{"compound": "sapphire (Al2O3)", "method": "PBE", "bulk modulus B [GPa]": 230, "observed": "bulk modulus = 255 GPa"}
{"compound": "AlInO3", "space_group": "P63/mmc, hexagonal", "method": "PBE", "ρ_calc [g/cm^3]": 5.609, "mean nearest-neighbour distance [Å]": 1.958, "a [Å]": 3.286, "unit-cell edge length c [Å]": 12.02, "average nearest-neighbor distance at the 5-coordinate Al site [Å]": 1.898}
{"compound": "ordered BaZr0.5Hf0.5O3", "space_group": "P4/mmm, tetragonal", "system": "cell parameters taken from Pb2ZrHfO6", "method": "PBE", "mean nearest-neighbour distance [Å]": 2.253, "average nearest-neighbor distance at the 12-coordinate Ba site [Å]": 2.949}
{"compound": "trirutile ZnTa2O6", "method": "PET-OMat-S (machine-learned potential)", "bulk modulus B [GPa]": 182}
{"compound": "W2CoNi", "space_group": "P4/mmm, tetragonal", "method": "PET-OMat-S (machine-learned potential)", "remark": "not the ground state", "heat of formation [eV/atom]": 0.23}
{"compound": "YNbO4", "space_group": "I41md, tetragonal", "method": "PBE", "ρ_calc [g/cm^3]": 5.058, "mean nearest-neighbour distance [Å]": 2.014, "a [Å]": 6.981, "unit-cell edge length c [Å]": 6.623, "average nearest-neighbor distance at the 6-coordinate Y site [Å]": 2.252, "observed": "YNbO4 (C2/c): density = 5.52 g/cm³"}
{"compound": "Au3AgSn4", "space_group": "P2/m", "method": "PBE", "atomic volume [A^3/atom]": 23.9}
{"compound": "ZrNF", "space_group": "F-43m, cubic", "method": "PBE", "remark": "doubtful: it includes the strain energy of another functional's geometry", "heat of formation [eV/atom]": -2.31}
{"compound": "ordered Ga0.6In0.4N", "space_group": "R-3m, rhombohedral", "method": "r2SCAN", "atomic volume [A^3/atom]": 10.7}
{"compound": "HfSiO4", "space_group": "F-43m, cubic", "method": "PBEsol", "ρ_calc [g/cm^3]": 3.259, "mean nearest-neighbour distance [Å]": 1.677, "a [Å]": 8.200, "average nearest-neighbor distance at the 4-coordinate Hf site [Å]": 1.923, "observed": "HfSiO4 (zircon type (hafnon), I41/amd): density = 6.97 g/cm³ (synthetic)"}
{"compound": "InAgO", "space_group": "P-42m", "method": "LDA", "remark": "doubtful: it includes the strain energy of another functional's geometry", "heat of formation [eV/atom]": -0.33}
{"compound": "ThRu2Ge2", "space_group": "I4/mmm, tetragonal", "method": "PBEsol", "atomic volume [A^3/atom]": 17.8}
{"compound": "Hf2TiC2N", "space_group": "I4mm", "method": "PBE", "ρ_calc [g/cm^3]": 10.59, "mean nearest-neighbour distance [Å]": 2.229, "a [Å]": 3.194, "unit-cell edge length c [Å]": 13.62, "average nearest-neighbor distance at the 6-coordinate Ti site [Å]": 2.251}
{"compound": "Zn3V2O8", "space_group": "Cmce, orthorhombic", "system": "ε_biax = +0.8% in the (100) plane", "method": "PBE", "remark": "doubtful", "conduction-band effective mass [m_e]": 3.43}
{"compound": "S", "space_group": "Pm-3m, cubic", "system": "uniaxial strain ε = +0.5% along [111]", "method": "TPSS", "remark": "doubtful: the k-mesh, or the interpolation on it, may be too coarse", "strain-induced change in total energy [meV atom⁻¹]": -0.117, "uniaxial stress (+ tensile, − compressive) [GPa]": -0.183}
{"compound": "AgGaSSe", "space_group": "P-6m2, hexagonal", "method": "rVV10", "DOS within ~0.2 eV of EF [states/eV per atom]": 0.490}
{"compound": "CoNi4Si10", "space_group": "I4/m", "system": "+2% biaxial strain in the (001) plane", "method": "LAK", "DOS within ~0.4 eV of EF [states/eV per atom]": 0.186}
{"compound": "WS2", "space_group": "P63/mmc, hexagonal", "system": "ε_biax = +2% in the (0001) plane", "method": "PBE+D3(BJ)", "atomic volume [A^3/atom]": 18.0, "observed": "unstrained WS2 (P63/mmc): volume = 17.68 Å³/atom (diffraction)"}
{"compound": "AgGaOS", "space_group": "R3m, rhombohedral", "method": "PBE", "atomic volume [A^3/atom]": 14.9}
{"compound": "ordered Ta1.5Nb0.5O5", "space_group": "Pm, monoclinic", "system": "ε_biax = -1.2% in the (010) plane", "method": "PBE", "atomic volume [A^3/atom]": 13.8}
{"compound": "Ag5AuSn2", "space_group": "Pmm2, orthorhombic", "method": "PET-OMAD-S (machine-learned potential)", "heat of formation [eV/atom]": -0.06}
{"compound": "ordered NaGa0.5Al0.5O2", "space_group": "Pc, monoclinic", "method": "PBEsol", "conduction-band effective mass [m_e]": 0.39}
{"compound": "Hg2Sb2Te5", "space_group": "P-3m1, trigonal", "system": "ε_biax = +2% in the (0001) plane", "method": "r2SCAN+rVV10", "remark": "doubtful", "DOS within ~0.2 eV of EF [states/eV per atom]": 0.188}
{"compound": "HfWTi2O8", "space_group": "Imm2, orthorhombic", "system": "uniaxial strain ε = -2.4% along [010]", "method": "r2SCAN", "longest center-to-vertex distance in the Ti coordination polyhedron [Å]": 1.999, "average strain perpendicular to the loading direction [%]": 0.494}
{"compound": "NiCu2", "space_group": "Fm-3m, cubic", "method": "r2SCAN", "heat of formation [eV/atom]": 0.49}
{"compound": "ZrTa4C5", "space_group": "C2/m, monoclinic", "system": "ε_biax = +2.4% in the (001) plane", "method": "LDA", "DOS within ~0.2 eV of EF [states/eV per atom]": 0.309}
{"compound": "3R-CuAlO2", "method": "r2SCAN", "atomic volume [A^3/atom]": 9.9, "observed": "volume = 10.04 Å³/atom (diffraction)"}
{"compound": "ordered W0.5Mo0.5O3", "space_group": "Pc, monoclinic", "system": "shear strain of +2.4% between the [001] and [010] directions", "method": "SevenNet-0 (machine-learned potential)", "strain-induced change in total energy [meV atom⁻¹]": 0.923, "shear stress component [GPa]": 0.864}
{"compound": "RuCoNi", "space_group": "P3m1, trigonal", "system": "ε_biax = +1% in the (0001) plane", "method": "PBE", "magnetic moment per atom [μB per atom]": 0.58}
{"compound": "3R-WSe2", "method": "PBE", "theoretical bandgap energy [eV]": 1.01, "observed": "WSe2 (phase not stated): band gap = 1.2 eV (indirect, bulk, p-type)"}
{"compound": "Ge2SSe", "space_group": "R-3m", "method": "MACE-MPA-0 (machine-learned potential)", "heat of formation [eV/atom]": -0.20}
{"compound": "ordered Hf0.5Zr0.25Ti0.25O2", "space_group": "I-4, tetragonal", "system": "ε_biax = +2.4% in the (100) plane", "method": "HSE06", "theoretical bandgap energy [eV]": 5.09}